DFT results

[PET-OMAD-S (machine-learned potential)] ordered Sn₀.₂₅Ge₀.₃₇₅Si₀.₃₇₅ (space group No. 6), (001) biaxial strain, ε = -1.2%: volume = 24.0 Å³ per atom
[DFT (PBEsol)] Al₂GaAs₃ (space group No. 119), ε_[001] = +1%, uniaxial: volume = 22.9 Å³ per atom
[DFT (PBEsol)] SnInBr₃ (space group No. 62): volume = 31.6 Å³ per atom
[PET-OMat-S+D3(BJ) (machine-learned potential)] SiSe₂ (space group No. 72), (100) biaxial strain, ε = +1.5%: volume = 27.7 Å³ per atom; vs expt.: unstrained SiSe2 (Ibam): volume = 28.25 Å³/atom (diffraction)
[DFT (PBE)] SnZrPb₂O₆ (space group No. 160), ε_[0001] = -0.75%, uniaxial: volume = 14.6 Å³ per atom
[PET-MAD-S 1.6 (machine-learned potential)] In₄AsPSb₂ (space group No. 6): volume = 30.7 Å³ per atom
[DFT (r2SCAN)] WTa₄C₅ (space group No. 166): volume = 11.0 Å³ per atom
[DFT (PBE)] Ni₃CoGe₂Si₂ (space group No. 6), (001) biaxial strain, ε = -2.25%: volume = 12.6 Å³ per atom
[DFT (PBEsol)] In₂CS (space group No. 156), (0001) biaxial strain, ε = +2%: volume = 21.2 Å³ per atom
[PET-OMat-S+D3(BJ) (machine-learned potential)] MoSTe (space group R3m), +2% uniaxial strain along [1-100]: volume = 20.3 Å³ per atom
[DFT-LDA] CSi₂ (space group No. 8): volume = 13.0 Å³ per atom
[DFT (PBE)] YInAl2O6 (space group R32), -1% biaxial strain in the (0001) plane: volume = 10.2 Å³ per atom
[AM05] Cd₂SrAs₂ (space group No. 164): volume = 25.3 Å³ per atom
[MACE-MPA-0 (machine-learned potential)] B₂TaNbO₈ (space group No. 119), ε_[110] = +1%, uniaxial: volume = 9.2 Å³ per atom
[MACE-MPA-0+D3(BJ) (machine-learned potential)] MgSnGe₂N₄ (space group No. 8): volume = 13.3 Å³ per atom
[DFT (PBE)] ScSi₂TaO₈ (space group No. 119), ε_[001] = -1%, uniaxial: volume = 10.7 Å³ per atom